DFT results

## Na2O (space group P-3m1)
MACE-MPA-0 (machine-learned potential) results
cell volume per atom: 17.9 Å³ per atom
experiment: Na2O (Fm-3m): volume 14.25 Å³/atom (diffraction)

## tetragonal sodium zinc tin selenide Na2ZnSnSe4 (space group I-42m), I-42m ordering, 100% unlike pairs
r²SCAN results
cell volume per atom: 24.3 Å³ per atom

## orthorhombic C2H6IP (space group Pbca)
r2SCAN+D3(BJ)-ATM results
cell volume per atom: 13.7 Å³ per atom

## monoclinic C3H3BrN2O3 (space group P21/m), -0.5% biaxial strain parallel to (001)
r2SCAN+D3(BJ) results
cell volume per atom: 11.7 Å³ per atom